BaCuN [C2/c] by r2SCAN, at 300 K with vibrations -> volume at 300 K with vibrations by r2SCAN 20.92 Å³ per atom [lab value: volume 20.67 Å³/atom (diffraction)]